zinc-blende AsGa in F$\bar{4}$3m, No. 216, at 8 GPa by PET-OMat-S+D3(BJ) (machine-learned potential) -> volume 20.8 Å3/atom [lab value: AsGa (F-43m) at ambient pressure: volume 22.59 Å³/atom (diffraction)]
tetragonal BaMoO$_4$ by DFT (LDA) -> volume 15.7 Å3/atom [lab value: volume 16.67 Å³/atom (298 K, diffraction)]
hcp Tc in P63/mmc by DFT-PBEsol -> volume 14.0 Å3/atom [lab value: volume 14.30 Å³/atom (diffraction)]
calcite CCaO$_3$ in R$\bar{3}$c, No. 167 by PET-OMat-S (machine-learned potential) -> volume 12.7 Å3/atom [lab value: volume 12.27 Å³/atom (diffraction)]
N$_4$NbSi$_3$ in Pm$\bar{3}$m, No. 221 by DFT-r2SCAN -> volume 10.0 Å3/atom
wurtzite TeZn, at 1.5 GPa by bond-order (force field) -> volume 26.8 Å3/atom [lab value: TeZn (P63mc) at ambient pressure: volume 27.59 Å³/atom (diffraction)]
LaAgSb2 in P4/nmm by rev-vdW-DF2 -> volume 27.2 Å3/atom
HfPtSi in F$\bar{4}$3m, No. 216, (111) plane strained biaxially by -0.75% by SevenNet-l3i5 (machine-learned potential) -> volume 18.8 Å3/atom [lab value: unstrained HfPtSi (Pnma): volume 15.91 Å³/atom (diffraction)]
TaNbGe in P3m1 by DFT-r2SCAN -> volume 18.2 Å3/atom
zinc-blende SiGe in F-43m, +0.5% biaxial strain in the (001) plane by GFN1-xTB (tight binding) -> volume 23.3 Å3/atom
zinc-blende CdSe in F-43m by DFT-PBEsol -> volume 28.2 Å3/atom [lab value: CdSe (P63mc): volume 28.05 Å³/atom (diffraction)]
sphalerite (SZn), uniaxial strain ε = +2% along [110] by PBE+D4+U -> volume 19.1 Å3/atom [lab value: unstrained SZn (F-43m): volume 19.09 Å³/atom (diffraction)]